According to DFT-PBEsol, pyrochlore LHO has a volume of 14 Å³/atom.

According to r2SCAN+rVV10, AgMg2LiAs2 [I-42d, #122] has a volume of 20 Å³/atom.

At the DFT-r2SCAN level, Nb3Mg2BiPb4O20 [Cm, #8] shows a volume of 13 Å³/atom.

According to DFT-r2SCAN, K7Nb8O24 [R3m] has a volume of 13 Å³/atom.

According to DFT-r2SCAN, LiTiPt2 [Fm-3m] has a volume of 14 Å³/atom.

According to r2SCAN+rVV10, Zr4In2C3 [P-3m1] has a volume of 17 Å³/atom.

At the DFT-r2SCAN level, BeGeO3 [P6_3cm, #185] shows a volume of 9 Å³/atom.

At the DFT-r2SCAN level, Sc2CoNi2Si [Cmcm] shows a volume of 13 Å³/atom.

According to DFT-r2SCAN, NbCo6Te3 [P6_3/m, #176] has a volume of 17 Å³/atom.

According to DFT-r2SCAN, Hf2Nb3Ge4 [Pnma] has a volume of 17 Å³/atom.

According to DFT-r2SCAN, magnesium monosulfide (MgS) [P4, #75] has a volume of 18 Å³/atom. Experimentally, MgS (Fm-3m) has a volume of 17.61 Å³/atom (diffraction).

At the DFT-r2SCAN level, MgLi4O3 [R-3m, #166] shows a volume of 8 Å³/atom.

According to r2SCAN+rVV10, ordered Sn0.125Ge0.75Si0.125 [I-4, #82] has a volume of 24 Å³/atom.

According to DFT-r2SCAN, Os2ZrSi2 [Pbcm, #57] has a volume of 15 Å³/atom.

At the DFT-r2SCAN level, CuTmO2 [P6_3/mmc, #194] shows a volume of 15 Å³/atom.

At the DFT-r2SCAN level, Li2Ba4O10 [P2_1/c, #14] shows a volume of 15 Å³/atom.

According to DFT-r2SCAN, Ba6Ca6MgC13O39 [R3, #146] has a volume of 13 Å³/atom.

According to DFT-r2SCAN, Pr8V4O31As4Se [P1, #1] has a volume of 15 Å³/atom.

According to r2SCAN+rVV10, RhPd3SnTe [Pmn21] has a volume of 17 Å³/atom.

According to DFT-r2SCAN, InTi2N [R-3m, #166] has a volume of 15 Å³/atom.

According to DFT-r2SCAN, Cu2MnN2 [R-3m] has a volume of 11 Å³/atom.

At the DFT-r2SCAN level, TlLi5O4 [Pmmn, #59] shows a volume of 11 Å³/atom. Measurements on TlLi5O4 (P42/nmc) find a volume of 10.34 Å³/atom (diffraction).

At the r2SCAN+rVV10 level, CeTe2I2 [C2/m] shows a volume of 40 Å³/atom.

At the DFT-HSE06 level, SnPO4 [C2/m, #12] shows a volume of 14 Å³/atom.